1. hexagonal Hf2N2S (P63/mmc): r²SCAN net moment 0.0 μB per atom
2. tetragonal Li3VS4 (I-42m): r²SCAN+rVV10 calculated least direct gap 2.02 eV
3. cubic NaCu3TiSe4 (P-43m): r²SCAN density 4.77 g/cm³, energy above competing phases 0 meV/atom, cohesive energy 3.86 eV/atom
4. Cs2ZrCl6 (Fm-3m): r²SCAN+rVV10 density 3.45 g/cm³, energy above competing phases -161 meV/atom, cohesive energy 4.11 eV/atom [measured: density = 3.33 g/cm³ (cubic)]
5. NiPtGe (Pnma), compare: structure: RPBE volume in RPBE 14.26 Å³ per atom, formation energy in RPBE -0.332 eV per atom
6. hexagonal HgZnO2 (P63/mmc): HSE calculated least direct gap 2.31 eV
7. hexagonal KIr3B2 (P6/mmm), (10-10) face: r²SCAN surface energy 1.7 J/m²
8. hexagonal Gd7Y3Pd6 (P-62m): r²SCAN net moment 0.0 μB per atom
9. beryllium-doped BAs with a dopant concentration of 10^16.3 cm⁻³, annealed at 900 °C after growth at 900 °C, an anion share of 0.15 and a hydrogen partial pressure of 10^−3 bar: VASP (PBEsol with hybrid band edges) log10 of the holes per cm³ 16.29, supersaturation -1.13 eV
10. (HF)(H2O)2 model: counterpoise-corrected MP2/CBS with CCSD(T) correction for pairs share of the interaction beyond pairs 17.5 %, hold on the loosest molecule 44.5 kJ/mol
11. tetragonal ThNCl (P4/nmm): r²SCAN+rVV10 volume 19 Å³ per atom
12. trigonal MgI (P-3m1), start: r²SCAN: GW (G0W0@r²SCAN) calculated band gap 2.1 eV
13. monoclinic Na4MgGe2Se6 (C2): DD-RSH-CAM with spin-orbit coupling calculated band gap 3.6 eV [measured: band gap = 2.53 eV (UV-vis-NIR diffuse reflectance)]
14. hexagonal Mg2PtSi (P63/mmc): r²SCAN energy of formation -0.7 eV per atom
15. Zr on nitride planes Al·Al·Al·Al·Al·Al·Ga·Ga·Ga on GaN at −1.5% strain, In in channel plane 2: our DFT code (PBE) (remark: planes in order from the GaN) sheet density 9.72 10¹²/cm², mean barrier height 1.71 eV, least buckling of a nitride plane 0.60 Å, depth of the electron gas 3.86 Å, subband splitting 0.937 eV
16. LiMnO2 (Pmmn): r²SCAN+U energy of formation -2.2 eV per atom [measured: formation enthalpy = -839.4 kJ/mol, or -2.175 eV/atom (powder, 300 K)]